Calculations on the (10$\bar{1}$0) face of ordered Ge$_{0.75}$Si$_{0.25}$ in P6$_3$mc (slab thickness 13.6 Å, H-passivated) with DFT (LDA) yield a CBM depth below vacuum of 3.88 eV. Calculations on a 2D sheet of WMoS$_2$Se$_2$ in Cm (1L nanosheet) with r2SCAN+D3(BJ) yield an ionization energy of 5.69 eV. With DFT-PBEsol, we obtain for PtNiGeSi in P2$_1$/m a cell parameter a of 5.417 Å, a unit cell dimension b of 3.522 Å, a c-axis lattice parameter of 5.898 Å, a mass per unit volume of 10.46 g cm⁻³, an average nearest-neighbor distance of 2.340 Å and a lattice parameter β (conventional cell) of 90.20 deg. With DFT-PBEsol, we obtain for the (110) face of L10 NiPt (thickness t = 9.5 Å) an average nearest-neighbor distance of 2.565 Å, a film thickness t from the outermost nuclear positions of 7.536 Å and a shortest interatomic contact of 2.540 Å. Calculations on GaAl$_5$P$_4$Sb$_2$ in Cm with rSCAN (remark: doubtful: it includes the strain energy of another functional's geometry) yield an E$_f$ of -0.48 eV atom⁻¹. With PET-OMAD-S (machine-learned potential), we obtain for a neutral Ge-site vacancy (next to 2 S and 2 Te) in ordered GeS$_{0.25}$Te$_{0.75}$ in Pm (32-atom simulation cell, with respect to the elemental phases) an energy of formation of -0.22 eV. Calculations on Rb at the K position (4-fold site) in K$_3$TaO$_8$ in I$\bar{4}$2m (1 in every 6 substituted) with HSE03 yield a computed maximum bandgap in the neighbourhood of the Fermi energy of 5.105 eV and a computed occupied-unoccupied gap of 5.105 eV. Calculations on the (101) face of RuNi in P4/mmm (thickness t = 10.6 Å) with DFT-PBEsol (remark: doubtful: it includes the strain energy of another functional's geometry) yield a surface formation energy of 2.37 J m⁻². With DFT-r2SCAN, we obtain for Ba2LaRuO6 in R-3, rhombohedral a max. atomic spin moment m$_s$ of 1.651 μB. Measurements on Ba2LaRuO6 (P-1) find an ordered moment of 1.96 μB (powder, for Ru, neutron diffraction). With DFT-PBEsol, we obtain for the (100) face of TiAl3-type VPt$_3$ (thickness t = 3.8 Å) a surface formation energy of 2.49 J m⁻². With SevenNet-0 (machine-learned potential), we obtain for Ga$_5$PAs$_2$Sb$_2$ in R3m an elastic stiffness constant C$_{44}$ of 14.16 GPa, a VRH Poisson's ratio of 0.330, a Vickers hardness (empirical model) of 2.799 GPa, a v$_L$ (polycrystal) of 3.804 km/s, a transverse sound velocity v$_t$ of the polycrystalline aggregate of 1.916 km/s and a Debye temperature from elastic constants of 217.6 K. Calculations on delta′-NbN in P6$_3$/mmc with PET-OMAD-S (machine-learned potential) yield an E$_f$ of -1.33 eV atom⁻¹. In experiments on NbN (phase not stated), the formation enthalpy is -56.2 kcal/mol (298 K). With DFT (LDA), we obtain for a neutral missing W atom in WVS4 in P-6m2 (simulation box of 24 atoms) a DOS within ~0.4 eV of E$_F$ of 0.703 states/eV per atom, a spin polarization P close to the Fermi level of -1.65 %, a net spin magnetic moment per cell of 1.179 μB and a max. atomic spin moment m$_s$ of 0.268 μB. Calculations on the (100) face of SnSi$_2$ in I4$_1$/amd (slab thickness 4.1 Å, H-passivated) with DFT-PBEsol yield a CBM depth below vacuum of 3.48 eV. With PBE+D3(BJ), we obtain for Bi$_2$SbAsSeTe$_5$ in Pm a mean interlayer d-spacing of 9.855 Å. With DFT-PBE, we obtain for the (001) face of B1 HfN (thickness t = 13.5 Å) a DOS within ~0.2 eV of E$_F$ of 0.283 states/eV per atom. Calculations on Ba$_2$SrTi$_3$O$_9$ in P4mm with DFT-PBEsol yield a cell parameter a of 3.945 Å and a c-axis lattice parameter of 12.03 Å. With DFT-PBEsol, we obtain for Ag at the Ge position in rutile GeO$_2$ in P4$_2$/mnm (1 in every 8 substituted) a computed occupied-unoccupied gap of 0.000 eV. With DFT-PBE, we obtain for Cs$_3$KAg$_2$Bi$_2$ in Pm (remark: doubtful) a static dielectric constant κ of 14.1. With DFT-PBEsol, we obtain for La$_4$O$_2$Se$_3$S in Pmc2$_1$ an average distance d$_{avg}$ from Se to the 3 nearest atoms of 2.985 Å. With DFT (LDA), we obtain for the (100) face of beta-Sn in I4$_1$/amd (thickness t = 14.5 Å) a workfunction of 4.35 eV. When the (100) surface of Sn (I41/amd) is measured, the work function is 4.4 eV ((100) face). Calculations on a 2D sheet of RuOCl$_2$ in Immm (1L nanosheet) with PBE+D3(BJ) yield a workfunction of 5.67 eV. With DFT-PBEsol, we obtain for Ag$_3$CuI$_4$ in P$\bar{4}$3m a harmonic average of the effective mass of holes over crystal directions of 0.383 m₀ and a max. Γ phonon freq. (computed cell) of 139.4 1/cm. Calculations on O substituting for N (site 4 of 4) in Ti5Nb2C3N4 in R3m (25% O) with LAK yield a DOS within ~0.4 eV of E$_F$ of 0.350 states/eV per atom. With DFT-PBEsol, we obtain for Ta$_5$NbC$_2$N$_4$ in Imm2 (remark: doubtful: it includes the strain energy of another functional's geometry) a mixing enthalpy with respect to Amm2 Ta$_3$CN$_2$ and Amm2 Nb$_3$CN$_2$ of -6.124 meV atom⁻¹. Calculations on SiO2 in Cc with DFT-r2SCAN yield an E$_f$ of -3.05 eV atom⁻¹. In experiments on it, the formation enthalpy is -907.4 kJ/mol (298.15 K, assessed thermochemical data). With HSE06@PBE, we obtain for the (10$\bar{1}$0) face of 4H-SiC in P6$_3$mc (slab thickness 8.0 Å, H-passivated) a computed bandgap energy of 3.78 eV. When bulk SiC (4H, P63mc) is measured, the band gap is 3.27 eV. With DFT-PBEsol, we obtain for ordered Sc$_{0.5}$Ga$_{0.5}$N in P3m1 a computed bandgap energy of 2.17 eV. With DFT-PBE, we obtain for a neutral N-site vacancy (next to 3 Al and 3 Y) in YInAlN$_3$ in P3m1 (24-atom simulation cell, with respect to the elemental phases) an energy of formation of 3.61 eV. With r2SCAN+rVV10, we obtain for the (100) face of ordered PdSn$_{0.5}$Ge$_{0.5}$ in Pmn2$_1$ (thickness t = 3.6 Å) a workfunction of 4.59 eV. Calculations on the (100) surface of HfTiO4 in P21 (14.8 Å film) with WC (remark: doubtful: it includes the strain energy of another functional's geometry) yield a surface formation energy of 1.40 J m⁻². Calculations on the (11$\bar{2}$0) face of BeZnSTe in R3m (thickness t = 7.8 Å) with DFT-PBE yield an average nearest-neighbor distance of 2.253 Å, a film thickness t from the outermost nuclear positions of 7.005 Å and a shortest interatomic contact of 2.079 Å.